| crystal | space group | case | method | result | expt. |
|---|---|---|---|---|---|
| TaSbS5 | Cmcm | - | DFT (PBEsol) | mean atomic volume 34.2 Å³ per atom | - |
| rhombohedral Au4GaLa2Sb | R-3m | +2.4% biaxial strain in the (10-10) plane | PET-MAD-S 1.6 (machine-learned potential) | mean atomic volume 23.2 Å³ per atom | - |
| CuAlTi2O6 | R3 | - | hybrid DFT (HSE06) | computed band-gap energy 2.22 eV | - |
| BaIr2B2 | I4/mmm | on the lattice of BaIr2P2 | DFT (PBEsol) | computed band-gap energy 0.00 eV | - |
| Mg2Pd | P6222 | - | PET-OMat-S (machine-learned potential) | bulk modulus 65 GPa | - |
| trigonal Ir2Si2Zn | P-3m1 | +1.5% biaxial strain in the (0001) plane, other dimensions held | optB88-vdW | electronic DOS in a window of about ±0.2 eV centered on the Fermi energy 0.324 states/eV per atom | - |
| ordered WSe1.5S0.5 | - | 2D slab, -2% biaxial strain in its plane | DFT (PBE) | electron affinity 3.51 eV | - |
| LiNbO3-type magnesium metasilicate | - | - | PBE+D3(BJ) | mean atomic volume 8.5 Å³ per atom | MgSiO3 (Pbca): volume = 10.43 Å³/atom (diffraction) |